Calculated properties

| formula | symmetry | case | method | volume [Å^3/atom] | experiment |
|---|---|---|---|---|---|
| trigonal BaLaO6I | P312, trigonal | - | SCAN+rVV10 | 18 | - |
| orthorhombic Ti3Ni4Ge4 | Immm, orthorhombic | +1% equibiaxial strain in (001) | PET-OMat-S (machine-learned potential) | 14 | - |
| orthorhombic AgZn2GaS4 | Fmm2, orthorhombic | - | MACE-MPA-0 (machine-learned potential) | 21 | - |
| cubic CrNi | Pm-3m, cubic | - | MACE-MPA-0 (machine-learned potential) | 12 | - |
| Ir | - | +3% equibiaxial strain in (110) | optB88-vdW | 15 | unstrained Ir (Fm-3m): volume = 14.15 Å³/atom (diffraction) |
| rhombohedral KTlI2 | R-3m, rhombohedral | under 2 GPa pressure | vdW-DF-cx | 39 | - |
| tetragonal ordered Si0.5Ge0.5O2 | I-4, tetragonal | - | vdW-DF2 | 16 | - |
| tetragonal BaMoO4 | I4_1/a, tetragonal | under 16 GPa pressure | DFT-PBEsol | 14 | - |
| orthorhombic PbSn2Se3 | Immm, orthorhombic | +0.75% equibiaxial strain in (001) | DFT-r2SCAN | 28 | - |
| tetragonal NiCd8 | I4/mmm, tetragonal | - | MACE-MPA-0 (machine-learned potential) | 20 | - |
| rhombohedral Ti3FeTe6 | R-3, rhombohedral | - | HISS | 24 | - |
| RuCuAl4 | P4/mmm | +2.25% biaxial strain in the (001) plane | MACE-MPA-0 (machine-learned potential) | 17 | - |
| 211 MAX phase Ti2AlC | - | uniaxial strain ∥ [1-100]: -1% | DFT (LDA) | 13 | - |
| monoclinic TiSnPt2S8 | C2/m, monoclinic | uniaxial strain ∥ [001]: +0.8% | PET-OMAD-S+D3(BJ) (machine-learned potential) | 19 | - |
| orthorhombic CsYHgSe3 | Cmcm, orthorhombic | uniaxial strain ∥ [010]: +0.75% | DFT-HSE06 | 32 | unstrained CsYHgSe3 (Cmcm): volume = 30.65 Å³/atom (153 K, diffraction) |
| PdPtSe2O6 | P-1 | - | rev-vdW-DF2 | 15 | - |
| trigonal AlSiSb | P3m1, trigonal | -3% equibiaxial strain in (11-20) | MACE-MPA-0 (machine-learned potential) | 26 | - |
| monoclinic Ga4Al3As7 | C2, monoclinic | C2 atomic arrangement with 48% mixed pairs | DFT-PBEsol | 23 | - |
| rhombohedral PtNi2Cd4 | R-3m, rhombohedral | - | DFT-r2SCAN | 19 | - |
| rocksaline MgWN2 | - | - | r2SCANh | 10 | - |
| triclinic C20H16Br2 | P-1, triclinic | under 4.5 GPa pressure | rVV10 | 9 | C20H16Br2 (P-1) at ambient pressure: volume = 10.60 Å³/atom (133 K, diffraction) |
| HgScAu | P63/mmc | - | SG4 | 19 | - |
| BaMgAgGa | R3m | at 6 GPa | CHGNet 0.3.0 (machine-learned potential) | 25 | - |
| Li3AgI4 | Amm2 | - | DFT-PBEsol | 32 | - |